1T-hafnium disulfide was studied in LDA, where its theoretical bandgap energy equals 0.62 eV. Experiment gives it a band gap of 2.0 eV (indirect).
Within rev-vdW-DF2, S1 Se1 Te2 W2 [P3m1] (at 0.5 GPa) is found to have a harmonic average of the effective mass of holes over crystal directions of 0.960 m_0.
Within PBE, Al1 Cu1 [P4/nmm] is found to have a mean atomic volume of 13.9 Å^3/atom. Measurements on Al1 Cu1 (C2/m) find a volume of 14.03 Å³/atom (diffraction).
SnSiO4 [P-6m2] was studied in PW91 (remark: doubtful: it includes the strain energy of another functional's geometry), where its ΔEf equals -1.98 eV atom⁻¹.